Simulation summary

* Sn3Si5GeC3 (Cm), (001) plane strained biaxially by +1.5%: DFT-r2SCAN volume 18.7 Å³ per atom
* K4H2SeSI2 (Pm): r²SCAN+D3(BJ)-ATM volume 31.6 Å³ per atom
* CsHgInI6 (P312): MS-B86bl volume 53.7 Å³ per atom
* HfRuCoZn (F-43m): DFT (LDA) volume 13.6 Å³ per atom
* YInS3 (R3c): SevenNet-0 (machine-learned potential) volume 24.4 Å³ per atom
* CrSnO2 (P63/mmc): HISS volume 13.1 Å³ per atom
* ZrRuNiZn (Pmmm): DFT (LDA) volume 13.8 Å³ per atom
* Ti2CSi (Pmc21): DFT (LDA) volume 11.4 Å³ per atom
* BeZn3SeTe3 (Cm): r²SCAN+SOC volume 25.6 Å³ per atom
* Ge3HfO8 (C2/m): DFT-PBEsol volume 10.1 Å³ per atom
* Ti2GeC (R-3m): DFT-PBEsol volume 13.1 Å³ per atom
* InGaV2O8 (C2/m): DFT-HSE06 volume 12.5 Å³ per atom
* Zn4Si3GeN8 (P1), pressurized to 1.5 GPa: DFT-PBEsol volume 10.4 Å³ per atom
* Al2NP (Pmn21), at 12 GPa: DFT-PBEsol volume 13.3 Å³ per atom
* Ruddlesden-Popper Ba2ZrO4, (001) plane strained biaxially by -1.5%: DFT-PBEsol volume 16.2 Å³ per atom [experiment: unstrained Ba2ZrO4 (I4/mmm): volume 17.16 Å³/atom (diffraction)]
* MgCd2ZnO4 (Pmm2): PET-MAD-S 1.6+D3(BJ) (machine-learned potential) volume 13.7 Å³ per atom
* Hf2PdAu (Fm-3m): TM volume 18.4 Å³ per atom
* Sr2MgNSb (P4/mmm): DFT (LDA) volume 22.7 Å³ per atom
* Ag2HgSiSTe3 (Cm): TM volume 27.7 Å³ per atom
* PdIn (Pnma): DFT-PBEsol volume 17.7 Å³ per atom
* Ti3MoWAl (I4/mmm): DFT-HSE06 volume 16.0 Å³ per atom
* Ga3AlPAs3 (R3m), at 2 GPa: DFT-r2SCAN volume 21.6 Å³ per atom
* Ce3YO (Pm-3m), pressurized to 0.5 GPa: DFT-HSE06 volume 23.8 Å³ per atom
* ordered Sn0.375Si0.625 (R3m), pressurized to 4 GPa: HSEsol volume 23.6 Å³ per atom